{"compound": "rock-salt strontium sulphide", "space_group": "Fm-3m", "system": "strained +4.5% in shear between [001] and [110]", "method": "PBE+SOC", "hole effective mass (harmonic mean over directions) [m0]": 0.553}
{"compound": "rock-salt CaS", "space_group": "Fm-3m", "system": "+2.4% biaxial strain in the (001) plane", "method": "LDA", "strain energy Es [meV/atom]": 12.38, "⟨σ∥⟩ (tension positive) [GPa]": 3.569}
{"compound": "TiSiC2", "space_group": "P3m1", "system": "uniaxial strain ε = -1% along [1-100]", "method": "PBEsol", "bulk modulus [GPa]": 184}
{"compound": "CsCl-type CuSc", "experimental value": "volume 17.26 Å³/atom (diffraction)", "method": "LDA", "volume per atom [Å^3/atom]": 15.8}